revPBE run on In6GaSb7 in R3m, under biaxial strain of +1.6% in the (0001) plane finished: theoretical band gap Eg = 0.00 eV
DFT-PBEsol run on Ca2SeSO6 in Pmn21, +3.6% biaxial strain in the (001) plane, other dimensions held finished: theoretical lowest direct band-gap energy E_dir = 4.131 eV
DFT-r2SCAN run on CrTaTe4 in P2/m, uniaxial strain ∥ [010]: +2% finished: theoretical band gap Eg = 0.00 eV
DFT-PBEsol run on SnGe in F-43m (remark: without LO-TO splitting) finished: highest-frequency Γ mode without LO–TO splitting = 228 cm-1
DFT (LDA) run on WGeSi in Cm, +3% axial strain along [010] at fixed cross-section finished: DOS near EF (about ±0.2 eV) = 0.171 states/eV per atom
PBE+D3(BJ) run on SnSSe in R3m, cell parameters taken from WSSe finished: DOS near EF (about ±0.2 eV) = 0.571 states/eV per atom, mean Fermi velocity ⟨vF⟩ = 7.340 10⁵ m/s
PET-MAD-S 1.6+D3(BJ) (machine-learned potential) run on BaPbF4 in P4/nmm finished: E_form = -3.39 eV atom⁻¹
MS2 run on Pb3CdSn2Te6 in Cmmm (remark: doubtful) finished: DOS near EF (about ±0.4 eV) = 0.097 states/eV per atom
SevenNet-0 (machine-learned potential) run on Ca2Hg3Si in R-3m finished: E_form = -0.28 eV atom⁻¹
revPBE run on rhombohedral Al4C3 in R-3m finished: volume = 11.8 Å³ per atom; vs experiment: volume = 11.42 Å³/atom (diffraction)
DFT-PBEsol run on TiTaNbRu3 in Pmm2 finished: cell parameter a = 3.049 Å, unit cell dimension b = 6.095 Å, unit-cell parameter c = 9.713 Å, density = 11.50 g/cm^3, mean distance to the closest neighbouring atom = 2.654 Å, shortest bond length from Nb to its first coordination sphere = 2.642 Å
DFT-PBE run on Co2P in Fm-3m, on the lattice of Rh2P finished: mean Fermi velocity ⟨vF⟩ = 3.408 10⁵ m/s, highest spin magnetic moment among all atomic sites = 0.000 μ_B
DFT-PBEsol run on K4InTaCl12 in R-3m, under biaxial strain of -3% in the (0001) plane finished: strain energy per atom = 5.937 meV atom⁻¹, average of the two in-plane principal stresses (tension taken as positive) = -1.005 GPa
PET-MAD-S 1.6+D3(BJ) (machine-learned potential) run on MgZnO2 in R3m, at 8 GPa finished: volume = 11.1 Å³ per atom
PET-MAD-S 1.6 (machine-learned potential) run on TaNbSb2O10 in Pm, under biaxial strain of +1.2% in the (001) plane finished: strain energy per atom = 4.468 meV atom⁻¹, average of the two in-plane principal stresses (tension taken as positive) = 4.365 GPa
DFT-r2SCAN run on Cd3HgZnSe5 in P1, Cm order with 33% unlike pairs finished: cell parameter a = 4.261 Å, unit cell dimension b = 6.056 Å, unit-cell parameter c = 11.33 Å, density = 5.997 g/cm^3, mean distance to the closest neighbouring atom = 2.577 Å
DFT-r2SCAN run on La2ScAlO6 in P4/mmm, at 2 GPa finished: harmonic mean of the directional hole effective masses = 0.763 m_0
PET-OMat-S+D3(BJ) (machine-learned potential) run on zincblende boron monophosphide finished: isotropic shear modulus μ (Hill approximation) = 155.4 GPa, Young's modulus (Voigt–Reuss–Hill average) = 352.5 GPa, C11 = 330.0 GPa, C12 = 75.70 GPa, C44 = 177.7 GPa, Poisson's ratio (Voigt–Reuss–Hill average) = 0.134; vs experiment: shear modulus = 136 GPa, Young's modulus = 362 GPa (polycrystal, nanoindentation), C11 = 315 GPa (293 K), C12 = 83 GPa (single crystal, picosecond interferometry at room temperature), C44 = 160 GPa (zincblende, 298 K, Brillouin scattering), Poisson's ratio = 0.19
DFT-PBE run on KSn3P3 in Pnma, uniaxial strain ∥ [010]: -2.4% finished: theoretical band gap Eg = 1.26 eV
PET-OMat-S (machine-learned potential) run on CoIrAl2 in Pmma finished: volume = 13.2 Å³ per atom
DFT-r2SCAN run on TiMoN2 in Pmm2 finished: DOS near EF (about ±0.2 eV) = 0.060 states/eV per atom
RPBE run on PbCd2S3 in Imm2 finished: volume = 30.3 Å³ per atom
MACE-MPA-0 (machine-learned potential) run on YSc2In2N5 in R-3m finished: volume = 12.7 Å³ per atom
rSCAN run on AsSbS3, freestanding sheet (remark: doubtful) finished: ionisation energy = 6.06 eV
SevenNet-l3i5 (machine-learned potential) run on CuGaHfTiO6 in R3 finished: isotropic shear modulus μ (Hill approximation) = 35.14 GPa, Young's modulus (Voigt–Reuss–Hill average) = 97.68 GPa, C11 = 267.9 GPa, C12 = 150.0 GPa, C13 = 83.74 GPa, C33 = 197.1 GPa
PBE+D3(BJ) run on ZrTiCl8 in P2 finished: static dielectric constant κ = 6.6
DFT-r2SCAN run on scandium orthoniobate in Cmmm, shear strain of +4.5% between the [001] and [100] directions finished: average electron effective mass = 0.87 m_0
DFT-PBEsol run on LiAsCr4O8 in I-4m2, under biaxial strain of +0.5% in the (001) plane finished: unit-cell parameter c = 8.101 Å, density = 4.761 g/cm^3, mean distance to the closest neighbouring atom = 1.977 Å, shortest bond length from Li to its first coordination sphere = 1.986 Å, distance from Li to its farthest first-shell neighbor = 1.987 Å, lattice strain perpendicular to the (001) planes = -0.837 %
MACE-MPA-0 (machine-learned potential) run on ZrAl in P4/mmm, uniaxial strain ∥ [001]: -1.6% finished: strain energy per atom = 2.150 meV atom⁻¹, uniaxial stress (tension positive) = -2.221 GPa
WC run on 2H-copper(I) gallium oxide in P63/mmc, under biaxial strain of -0.5% in the (0001) plane finished: strain energy per atom = 0.399 meV atom⁻¹, average of the two in-plane principal stresses (tension taken as positive) = -1.253 GPa
DFT-PBE run on Hf2W2C3 in R-3m, +1.5% axial strain along [0001] at fixed cross-section finished: mean distance to the closest neighbouring atom = 2.203 Å, shortest bond length from W to its first coordination sphere = 2.172 Å, distance from W to its farthest first-shell neighbor = 2.268 Å
DFT-PBE run on Zr3Sc in Pm-3m (remark: doubtful) finished: total DOS at the Fermi energy = 1.631 states/eV per atom